crystal & space group & case & theory & remark & volume [Å3/atom] & observed \\
\hline
hexagonal Sc$_{6}$ZnS$_{2}$ & P-62m & - & DFT-PBEsol & - & 18.4 & - \\
Fe5CoNi & Cm & -4.5% biaxial strain in the (100) plane & MEAM (force field) & - & 11.7 & - \\
orthorhombic InAl$_{2}$As$_{3}$ & Imm2 & +1% uniaxial strain along [001] & DFT (LDA) & - & 24.0 & - \\
C14H16Cl2N2O6 & P-1 & at 0.5 GPa & HSE06+D3 & - & 9.4 & C14H16Cl2N2O6 (P-1) at ambient pressure: volume = 9.91 Å³/atom (180 K, diffraction) \\
orthorhombic Fe$_{7}$Co & Pmmm & - & rVV10 & - & 11.6 & - \\
Ga5N2Sb3 & R3m & - & DFT-PBEsol & - & 21.2 & - \\
tetragonal Pu$_{2}$Pd$_{2}$In & P4/mbm & - & DFT-PBEsol & not the ground state & 21.6 & - \\
orthorhombic MnFeCo$_{2}$Ni$_{4}$ & Pmm2 & -1.5% biaxial strain in the (001) plane & DFT-PBEsol & - & 10.5 & - \\